DFT results

SCAN run on Be3La2P4 [P-6m2] (remark: doubtful: it includes the strain energy of another functional's geometry) finished: formation energy per atom = -0.82 eV per atom
HSE06 run on Mg4GeSnO8 [P3m1], zinc on the magnesium site (Zn_{Mg}) (site 2 of 2), site fraction 1/8 finished: theoretical widest band gap in the vicinity of the Fermi level = 3.914 eV, theoretical highest occupied to lowest unoccupied eigenvalue gap = 3.914 eV
PBEsol run on Ge3STe2 [Cm], (010) surface plane, slab thickness = 4.0 Å finished: average nearest-neighbor distance ⟨d_NN⟩ = 2.592 Å, geometric slab thickness excluding atomic radii = 2.344 Å, shortest interatomic distance d_min = 2.408 Å
HSE06@PBE run on HgTe, (110) surface slab, thickness ≈ 7 Å finished: conduction band minimum below the vacuum level = 4.06 eV
HSE06 run on Sr, (10-10) surface slab, thickness ≈ 11 Å finished: theoretical band gap = 0.00 eV
PBEsol run on Hf2TaGe4Si2 [C222] finished: electronic DOS in a window of about ±0.4 eV centered on the Fermi energy = 0.277 states/eV per atom, energy of mixing ΔE_mix (reference states: Ta3Ge4Si2 and Hf3Ge4Si2, both in space group C222) = -12.30 meV/atom
r²SCAN0+D4 run on Hg3ZnSe2Te2 [P1], neutral Te-on-Zn antisite, 32-atom cell finished: theoretical widest band gap in the vicinity of the Fermi level = 1.447 eV, theoretical highest occupied to lowest unoccupied eigenvalue gap = 1.447 eV
MACE-MPA-0+D3(BJ) (machine-learned potential) run on ordered HfSe1.5S0.5 [P-3m1] finished: elastic stiffness coefficient c44 = 15.39 GPa, VRH Poisson's ratio = 0.200
PBE run on Ge3Si11 [R3m], neutral missing germanium atom (v_{Ge}) (next to 3 Ge and 1 Si), 42 atoms per supercell finished: theoretical highest occupied to lowest unoccupied eigenvalue gap = 0.000 eV
PBEsol run on NiAs-type CrTe, (11-20) surface plane, slab thickness = 8.1 Å finished: magnetic moment per atom = 1.89 μB per atom
LDA+U run on SrCaTiMnO6 [Pmmm] (remark: doubtful: it includes the strain energy of another functional's geometry) finished: energy of mixing ΔE_mix (reference states: Sr2TiMnO6 and Ca2TiMnO6, both in space group P4/mmm) = 1.839 meV/atom
PBE+D3(BJ) run on ordered W0.5Mo0.5S2 [P-6m2], rhenium on the molybdenum site (Re_{Mo}), site fraction 1/4 finished: theoretical widest band gap in the vicinity of the Fermi level = 0.610 eV, theoretical highest occupied to lowest unoccupied eigenvalue gap = 0.000 eV; vs measured: undoped W0.5Mo0.5S2 (alloy, P63/mmc): band gap 1.4 eV (photoluminescence at ambient conditions)
HSE06@PBE run on HfSnO4 [I41/amd] finished: theoretical band gap = 4.06 eV
HSE06@PBE run on BiSeCl [Pnma], (010) surface, 4.2 Å film finished: theoretical min. direct gap = 3.201 eV
r²SCAN+rVV10 run on Ni2Cu3 [C2/m], (100) surface plane, slab thickness = 7.2 Å (remark: doubtful: it includes the strain energy of another functional's geometry) finished: γ_surf = 2.61 J/m^2
MACE-MPA-0 (machine-learned potential) run on CoAg2Cu [P4mm] finished: min. optical phonon freq. at Γ (imag. as negative) = 77.95 1/cm
PBE run on Cd4Hg2S3Se3 [P3m1], Ga substituting for Hg (next to 4 S), 16.7% Ga (remark: doubtful: the moment doesn't fit the electron count, so bands are partly filled on this k-mesh) finished: net magnetic moment of the simulation cell (spin only) = 0.538 Bohr magnetons, maximum local spin moment = 0.041 Bohr magnetons
PBEsol run on RuNiAl4 [R-3m], copper on the ruthenium site (Cu_{Ru}), site fraction 1/4 finished: unit cell dimension a = 4.037 Å, unit cell dimension c = 19.94 Å, average nearest-neighbor distance at the 8-coordinate dopant site = 2.517 Å, change in average atomic volume = -0.474 %
r2SCAN run on AgGaTe2 [I-42d], lead on the gallium site (Pb_{Ga}), site fraction 1/8 finished: unit cell dimension a = 6.426 Å, unit cell dimension c = 12.24 Å, average nearest-neighbor distance at the 4-coordinate dopant site = 2.982 Å, change in average atomic volume = 2.692 %
PBEsol run on Zr6CN3 [R3], neutral N vacancy (site 1 of 3), 30-atom cell, from the pure elements (remark: doubtful: it includes the strain energy of another functional's geometry) finished: energy of formation = 3.93 eV
PBE run on ordered MgS0.5Te0.5 [P-6m2] finished: unit cell dimension a = 3.943 Å, unit cell dimension c = 6.611 Å, ρ = 3.885 g/cm3, average nearest-neighbor distance ⟨d_NN⟩ = 2.777 Å, average distance from S to its 6 nearest neighbors = 2.739 Å
PBE run on HfSi4C5 [I-4], N substituting for C (next to 4 Si), 1 in 20 finished: energy of substitution = -0.44 eV
r2SCAN run on MoSiC2 [P63mc], (11-20) surface plane, slab thickness = 6.2 Å finished: γ_surf = 1.93 J/m^2
rSCAN run on chalcopyrite BeSiN2 (remark: doubtful: it includes the strain energy of another functional's geometry) finished: formation energy per atom = -1.45 eV per atom
PET-MAD-S 1.6 (machine-learned potential) run on GeSi4C [Cm] finished: formation energy per atom = 0.19 eV per atom
HSE06 run on Hf2ZrSe6 [C2/m], atomically thin sheet, 2L finished: ionization energy = 5.94 eV
PET-OMat-S (machine-learned potential) run on MgS [P63mc], neutral Mg vacancy (site 3 of 4), 64-atom cell, S-rich finished: energy of formation = 2.41 eV
LDA run on HfZrBr7Cl [P1] (remark: doubtful: it includes the strain energy of another functional's geometry) finished: formation energy per atom = -1.76 eV per atom
PBE run on In2GaAlN4 [I-4], neutral aluminum antisite on the gallium site (Al_{Ga}), 32-atom simulation cell, with respect to the elemental phases finished: energy of formation = -1.82 eV
PBE run on PbCdSe2 [Pmn21] finished: hole effective mass (harmonic mean over directions) = 0.339 m_e
PBEsol run on ordered In0.75Ga0.25N [R3m], (11-20) surface plane, slab thickness = 8.6 Å finished: conduction band minimum below the vacuum level = 4.75 eV
HSE06 run on Cd2ZnS2Se [Imm2], (100) surface plane, slab thickness = 6.1 Å finished: conduction band minimum below the vacuum level = 3.58 eV